Simulation summary

titanium orthosilicate(001) (P-42_1m), 5.7 Å thick
functional: HSE06 hybrid DFT
theoretical minimum direct energy gap: 4.378 eV

CoIr2Ru3(10-10) (P-3m1), 6.9 Å thick
functional: DFT-LDA
electronic density of states near the Fermi level (within about 0.2 eV): 1.426 states/eV per atom
spin polarisation in the vicinity of the Fermi level: -1.59 %
largest local magnetic moment (spin contribution): 1.295 μB

ZrHf2S4Se2 (C2)
functional: DFT-LDA
hole effective mass (harmonic mean over directions): 0.313 m_e

Zn3Au2(100) (Fdd2), 9.2 Å thick
functional: mBEEF
electronic density of states near the Fermi level (within about 0.2 eV): 0.301 states/eV per atom

RuLaBa2O6 (R-3)
functional: GGA-PBEsol
remark: not the ground state
largest local magnetic moment (spin contribution): 1.666 μB
measured: RuLaBa2O6 (P-1): ordered moment 1.96 μB (powder, for Ru, neutron diffraction)

Al2Ag2Co(11-20) (R3m), 5.6 Å thick
functional: r2SCAN meta-GGA
surface energy: 1.1 J/m2

Al3Co2Si (Fd-3m), neutral antisite aluminum on the silicon sublattice, supercell of 24 atoms
functional: HSE12s
electronic density of states near the Fermi level (within about 0.4 eV): 0.177 states/eV per atom

La3GeS2 (Immm)
functional: HSE06 hybrid DFT
remark: doubtful: it includes the strain energy of another functional's geometry
enthalpy of formation: -2.0 eV/atom

GaIrFeHf(110) (F-43m), 8.7 Å thick
functional: r2SCAN meta-GGA
electron work function: 4.3 eV

Au3Ca2Sr(101) (P4/mmm), 3.4 Å thick
functional: r2SCAN+SOC
theoretical bandgap energy: 0.0 eV

Cs2Li2SeS (P-1)
functional: HSE06 hybrid DFT
enthalpy of formation: -1.1 eV/atom

Zn4PdPt2 (I4/mmm)
functional: r2SCAN meta-GGA
unit-cell parameter a: 6.162 Å
lattice constant c: 5.692 Å

AlOsMoLi (F-43m), neutral antisite molybdenum on the osmium sublattice, supercell of 32 atoms
functional: v2-sregTM
electronic density of states near the Fermi level (within about 0.4 eV): 0.373 states/eV per atom

ZnBe2BaB2O6F2 (P-3), neutral fluorine vacancy, supercell of 42 atoms
functional: r2SCAN+rVV10
total spin magnetic moment of the cell: 1 μB
largest local magnetic moment (spin contribution): 0.047 μB

Fr3As (P6_3/mmc), neutral native arsenic interstitial, supercell of 24 atoms
functional: r2SCAN meta-GGA
maximum host-atom displacement Δr_max: 0.510 Å

Ir3B2(010) (Fdd2), 6.0 Å thick
functional: r2SCAN+SOC
electronic density of states near the Fermi level (within about 0.2 eV): 0.743 states/eV per atom

AuPdLaGe2(100) (P4/nmm), 4.4 Å thick
functional: N12
electronic density of states near the Fermi level (within about 0.2 eV): 0.777 states/eV per atom

Ti4SnBiN2 (P-6m2), (11-20) surface, 8.0 Å film
functional: r2SCAN meta-GGA
electronic density of states near the Fermi level (within about 0.2 eV): 0.578 states/eV per atom

Fe4PtPd (F-43m), Au substituting for Fe, 1 in 16
functional: r2SCAN meta-GGA
electronic density of states near the Fermi level (within about 0.4 eV): 0.499 states/eV per atom
spin polarisation in the vicinity of the Fermi level: -48.56 %
total spin magnetic moment of the cell: 45.01 μB
largest local magnetic moment (spin contribution): 2.991 μB

Ga3AuLa3Ge2 (P-62m)
functional: PET-MAD-S 1.6 (machine-learned potential)
remark: without LO-TO splitting
highest phonon wavenumber at q = 0 (without LO–TO splitting): 170 cm^-1

delafossite AgScO2(11-20) (R-3m), 9.6 Å thick
functional: optB88-vdW
surface energy: 1.3 J/m2

MoLa3O6 (R-3), neutral hydrogen in an interstitial position, supercell of 40 atoms
functional: r2SCAN meta-GGA
remark: not the ground state
largest local magnetic moment (spin contribution): 2.024 μB

dreyerite (bismuth vanadate), sulfur incorporated on the oxygen sublattice, 1 in every 24 substituted
functional: AM05
remark: doubtful: it includes the strain energy of another functional's geometry
energy of substitution: 3.6 eV

Mn3N2, (101) film, about 11 Å thick
functional: r2SCAN meta-GGA
remark: not the ground state
electronic density of states near the Fermi level (within about 0.2 eV): 0.389 states/eV per atom
spin polarisation in the vicinity of the Fermi level: -23.24 %
largest local magnetic moment (spin contribution): 3.709 μB